Computed values

strained cells' stresses (r2SCAN) predicts that aragonite CaCO3 (space group Pnma) has a longitudinal modulus, as AMSET was given it of 129 GPa. r2SCAN+rVV10 predicts that the (1 0 0) surface of copper magnesium tin telluride (Cu2MgSnTe4) (space group I-4, No. 82) has a surface energy of 0.63 J/m². HSE06 predicts that RaZnOS (space group Cmcm, No. 63) has a calculated least direct gap of 3.27 eV, a calculated band gap with spin-orbit coupling of 3.24 eV, a density of 6.80 g/cm³ and an energy above competing phases of 3 meV/atom. phonons at Γ and the response to a field (r2SCAN) predicts that ZnGaON (space group Pmc21, No. 26) has a static permittivity, as AMSET was given it of 10.4 and a polar phonon's effective energy of 68 meV. r2SCAN gives a Bi6SeO12(10-10) slab (space group R-3, No. 148) a surface energy of 0.31 J/m². r2SCAN predicts that aluminum titanium selenide (AlTi4Se8) (space group F-43m, No. 216) has a volume of 22.2 Å³ per atom. Experimentally, Sm2Zr2O7 (Fd-3m) has a formation enthalpy of -973 kcal/mol (298 K). r2SCANh predicts that samarium zirconium oxide (Sm2Zr2O7) (space group Fd-3m, No. 227) has an energy of formation of -3.81 eV per atom. r2SCAN predicts that the (101) surface of ZrPd6Zn (space group P4/mmm) has a work function of 4.56 eV. HSEsol gives indium aluminum nitride (In2AlN3) (space group Cmc21, No. 36) an electronic permittivity of 5.57, a lowest optical vibration at Γ of 108 cm⁻¹ and a highest vibration at Γ, with the longitudinal shift of 776 cm⁻¹. Experimentally, HoNiO3 (Pnma) has a volume of 10.60 Å³/atom (diffraction). r2SCAN predicts that orthorhombic HoNiO3 has a volume of 10.4 Å³ per atom. r2SCAN gives Bi3SbO7 (space group P-1, No. 2) a bulk modulus of 83 GPa. r2SCAN predicts that ordered Ga0.2Al0.8Sb (space group Imm2, No. 44) has a lattice thermal conductivity in its best direction at 300 K by the Boltzmann equation in r2SCAN of 42.77 W/(m K) and a rise in the lattice thermal conductivity in r2SCAN at 300 K with one isotope of each element of 2.2 %. r2SCAN+rVV10 predicts that strontium yttrium sulfide (SrY2S4) (space group Pnma, No. 62) has an energy of formation of -2.49 eV per atom. r2SCAN, with independent particles predicts that Fe13Co2 (space group C2/m) has a film's extinction coefficient k at 365 nm of 2.90 and a film's refractive index n at 365 nm of 2.97. Measurements on CdTe (F-43m) find a volume of 34.01 Å³/atom (diffraction). r2SCAN gives zinc-blende CdTe (space group F-43m) a volume of 35.2 Å³ per atom. r2SCAN predicts that the (10-17) surface of Ta4C3 (space group R3m) has a surface energy of 2.59 J/m². r2SCAN, from the optical spectrum gives intermetallic Cu7Zn9 (space group Pm-3m, No. 221) a plasma energy of the free electrons of 9.28 eV. As measured, TeO3 (R-3c) has a band gap of 3.1 eV (reanalysis of a published diffuse reflectance spectrum). G0W0 with the Bethe-Salpeter equation (from r2SCAN) predicts that beta-TeO3 has a calculated optical gap by G0W0 and the Bethe-Salpeter equation of 3.17 eV, an energy of the lowest direct exciton by G0W0 and the Bethe-Salpeter equation of 3.20 eV and a calculated binding energy of the exciton that the optical gap counts of 0.30 eV. HSE06, with r2SCAN's spin-orbit correction gives LaTeCl (space group Pnma, No. 62) a calculated band gap in the photodiode of 1.24 eV. r2SCAN gives lanthanum scandium telluride (LaSc3Te6) (space group P21/m, No. 11) a lattice thermal conductivity in its best direction at 300 K by the Boltzmann equation in r2SCAN of 2.27 W/(m K). r2SCAN gives ordered Zr0.25Ti0.75N (space group Cmmm, No. 65) an energy of formation of -1.89 eV per atom. r2SCANh gives Pt2SeS (space group P-4m2) a calculated band gap of 1.24 eV. r2SCAN+rVV10 gives SnV4O12 (space group C2/c) a net moment of 0.00 μB per atom. r2SCAN+rVV10 gives LaInO (space group P4/nmm) a density of 6.35 g/cm³, an energy above competing phases of 46 meV/atom, a cohesive energy of 5.54 eV/atom and a states at Fermi level of 0.48 per eV per atom.